VS₂, sheet | PBE | density of electronic states g(E) within roughly 0.2 eV on either side of the Fermi level: 0.543 states/eV per atom | spin polarization P close to the Fermi level: -1.74 % | maximum local spin moment: 0.498 μ_B
Si₅C₃Ge₂ [No. 119], (001) in-plane biaxial strain of -1.5% | GFN1-xTB (tight binding) | density of electronic states g(E) within roughly 0.2 eV on either side of the Fermi level: 0.145 states/eV per atom
Cd₂AsF [No. 166], P = 10 GPa | PBEsol | density of electronic states g(E) within roughly 0.2 eV on either side of the Fermi level: 0.061 states/eV per atom
LaCo₂B₂ [No. 139], (001) in-plane biaxial strain of -0.8% | PBEsol | density of electronic states g(E) within roughly 0.2 eV on either side of the Fermi level: 0.443 states/eV per atom | E_strain: 1.756 meV per atom | mean in-plane stress (negative in compression): -2.681 GPa
CoCu [No. 221] | PBE | density of electronic states g(E) within roughly 0.2 eV on either side of the Fermi level: 0.936 states/eV per atom | Fermi-surface average of vF: 3.012 10⁵ m/s | spin polarization P close to the Fermi level: -68.04 % | maximum local spin moment: 1.494 μ_B
LiVNBr [No. 187] | PBE+D3(BJ) | density of electronic states g(E) within roughly 0.2 eV on either side of the Fermi level: 0.420 states/eV per atom | spin polarization P close to the Fermi level: -3.88 % | maximum local spin moment: 0.804 μ_B
CoFe3 [P4/mmm], +1.5% biaxial strain in the (001) plane | PBE | density of electronic states g(E) within roughly 0.2 eV on either side of the Fermi level: 0.547 states/eV per atom | Fermi-surface average of vF: 3.711 10⁵ m/s | spin polarization P close to the Fermi level: -14.86 % | maximum local spin moment: 2.625 μ_B
Cr₆CdGe [No. 200] | PBEsol | density of electronic states g(E) within roughly 0.2 eV on either side of the Fermi level: 0.694 states/eV per atom | shear modulus (VRH average): 103.8 GPa | modulus of elasticity (Hill average): 267.4 GPa | elastic constant C11: 381.2 GPa | elastic constant C12: 124.8 GPa | elastic constant C44: 90.12 GPa
Ni [No. 225] | PBE | density of electronic states g(E) within roughly 0.2 eV on either side of the Fermi level: 1.673 states/eV per atom | Fermi-surface average of vF: 2.822 10⁵ m/s | spin polarization P close to the Fermi level: -78.99 % | shear modulus (VRH average): 96.21 GPa | modulus of elasticity (Hill average): 249.0 GPa | elastic constant C11: 281.8 GPa [measured: shear modulus 75.8 GPa (293 K), Young's modulus 210 GPa (fcc), C11 246.5 GPa (single crystal, 293 K, adiabatic)]
FeNi [No. 221] | r2SCAN | density of electronic states g(E) within roughly 0.2 eV on either side of the Fermi level: 1.278 states/eV per atom | spin polarization P close to the Fermi level: -77.66 % | maximum local spin moment: 3.045 μ_B [measured: Fe0.5Ni0.5 (alloy, Fm-3m): ordered moment 2.54 μB (single crystal, for Fe, 300 K, disordered, neutron scattering)]
MnVAs2Br2 [Pm], at 1.5 GPa | r2SCAN | density of electronic states g(E) within roughly 0.2 eV on either side of the Fermi level: 0.271 states/eV per atom | spin polarization P close to the Fermi level: 50.94 % | maximum local spin moment: 3.391 μ_B
cubic LaFeO3 [Pm-3m] | PW91 | density of electronic states g(E) within roughly 0.2 eV on either side of the Fermi level: 0.486 states/eV per atom | spin polarization P close to the Fermi level: -55.45 % | maximum local spin moment: 2.661 μ_B [measured: LaFeO3 (orthorhombic perovskite, Pnma): ordered moment 4.6 μB (for Fe)]
CoCuIn₃ [No. 156] | PBEsol | density of electronic states g(E) within roughly 0.2 eV on either side of the Fermi level: 0.416 states/eV per atom
ordered Ta₀.₅Nb₀.₅C [No. 166], under uniaxial strain of -2.25% in the [11̄00] direction | r2SCAN | density of electronic states g(E) within roughly 0.2 eV on either side of the Fermi level: 0.316 states/eV per atom | Fermi-surface average of vF: 7.915 10⁵ m/s
CdPbAs₂ [No. 115], P = 2 GPa | SCAN (remark: doubtful) | density of electronic states g(E) within roughly 0.2 eV on either side of the Fermi level: 0.119 states/eV per atom
Li₃Pb [No. 225], at the lattice parameters of Li₃Ge | PBEsol | density of electronic states g(E) within roughly 0.2 eV on either side of the Fermi level: 0.259 states/eV per atom | Fermi-surface average of vF: 9.550 10⁵ m/s
PtAgCu₂ [No. 10], (001) in-plane biaxial strain of +2% | PBE | density of electronic states g(E) within roughly 0.2 eV on either side of the Fermi level: 0.326 states/eV per atom | Fermi-surface average of vF: 7.654 10⁵ m/s
L12 Fe₃Pt, (001) in-plane biaxial strain of -2.4% | r2SCAN | density of electronic states g(E) within roughly 0.2 eV on either side of the Fermi level: 0.781 states/eV per atom | Fermi-surface average of vF: 3.566 10⁵ m/s | spin polarization P close to the Fermi level: -71.02 % | maximum local spin moment: 3.036 μ_B [measured: unstrained Fe3Pt (Pm-3m): ordered moment 2.7 μB (for Fe)]
1T-NbTe2 [P-3m1], -1.5% biaxial strain in the (0001) plane | SCAN | density of electronic states g(E) within roughly 0.2 eV on either side of the Fermi level: 0.617 states/eV per atom | Fermi-surface average of vF: 4.941 10⁵ m/s
Mn₃Fe₃Ga₂C₂ [No. 115] | RPBE | density of electronic states g(E) within roughly 0.2 eV on either side of the Fermi level: 0.751 states/eV per atom | spin polarization P close to the Fermi level: -31.00 % | maximum local spin moment: 2.067 μ_B
InCuH₂O₂ [No. 115], P = 8 GPa | PBE | density of electronic states g(E) within roughly 0.2 eV on either side of the Fermi level: 0.092 states/eV per atom
CrMoN₂ [No. 25] | PBE | density of electronic states g(E) within roughly 0.2 eV on either side of the Fermi level: 0.651 states/eV per atom | Fermi-surface average of vF: 3.420 10⁵ m/s
CrSSe [No. 156], (0001) in-plane biaxial strain of -4.5% | rev-vdW-DF2 | density of electronic states g(E) within roughly 0.2 eV on either side of the Fermi level: 0.721 states/eV per atom | Fermi-surface average of vF: 2.525 10⁵ m/s | spin polarization P close to the Fermi level: 73.85 % | maximum local spin moment: 2.239 μ_B | E_strain: 33.71 meV per atom | mean in-plane stress (negative in compression): -6.335 GPa
ordered Sn₀.₅Ge₀.₅ [No. 166] | PBE | density of electronic states g(E) within roughly 0.2 eV on either side of the Fermi level: 0.193 states/eV per atom